Simulation summary

When ordered WSe$_{1.75}$Te$_{0.25}$ [Cm] (+2.4% biaxial strain in the (100) plane, other dimensions held) is calculated with HSE06@PBE, the computed minimum direct band gap is 1.551 eV.
When GeBi$_4$Te$_7$ [P$\bar{3}$m1] (+1.2% uniaxial strain along [11-20]) is calculated with DFT-LDA, the computed minimum direct band gap is 0.325 eV. In experiments on unstrained GeBi4Te7 (layered, alternating Bi2Te3 quintuple and GeBi2Te4 septuple layers, PbBi4Te7 type, P-3m1), the band gap is 0.17 eV (single crystal, 23 K, ARPES).
We ran EAM (force field) on MoCoNi [P3m1] and found that its volume per atom is 13.0 Å³/atom.
We ran r²SCAN on ordered Hf$_{0.2}$Zr$_{0.8}$O$_2$ [R$\bar{3}$m] (at 15 GPa) and found that its average electron effective mass is 0.86 mₑ.